compound & space group & case & functional & remark & result & lab value \\
\hline
Sc2TiGeN & P4/mmm & - & PBEsol+DMFT & - & calculated band gap 0.00 eV & - \\
Cs-K-Au-Bi compound CsK3Au2Bi2 & Pm & - & HSE06 & - & bulk modulus 14 GPa & - \\
AgAlS2 (silver aluminum sulfide) & P3m1 & - & LDA & - & calculated band gap 1.58 eV & AgAlS2 (I-42d): band gap = 3.19 eV (single crystal, 300 K, thermoreflectance) \\
Nb-Pt compound NbPt2 & Immm & -1.6% biaxial strain in the (001) plane & HSE06 & - & volume 15.3 Å³ per atom & unstrained NbPt2 (Immm): volume = 15.60 Å³/atom (diffraction) \\
LaSbO4 & I41/a & - & DD-r2SCANH & - & calculated band gap 5.69 eV & - \\
Ni-Pt-Al compound Ni2Pt2Al & C2/m & - & r²SCAN & - & density 13.65 g/cm³; mean distance to the nearest neighbour 2.534 Å; mean distance from Ni to its 12 nearest neighbours 2.634 Å; mean distance from Pt to its 12 nearest neighbours 2.653 Å & - \\
LuAlWO6 (lutetium aluminum tungsten oxide) & P312 & - & PET-OMAD-S+D3(BJ) (machine-learned potential) & - & bulk modulus 129 GPa & - \\
Ca2Co4B4ON & Cmmm & - & PBEsol+DMFT & - & largest lasting moment of a d shell in the paramagnet 0.184 μB; largest instantaneous moment of a d shell 1.408 μB; mass enhancement of the quasiparticles 1.450 & - \\
MgIrAgIn & F-43m & - & MACE-MPA-0 (machine-learned potential) & without LO-TO splitting & top optical phonon 227 cm⁻¹ & - \\
Pb5S4Te & R-3m & - & WC & - & calculated band gap 0.46 eV & - \\
SnZn4Se5 (tin zinc selenide) & Imm2 & - & PBEsol & - & volume 24.6 Å³ per atom & - \\
BaInPdCd & R3m & - & PBEsol & - & lowest optical phonon at the zone centre (negative if imaginary) 62.97 cm⁻¹ & - \\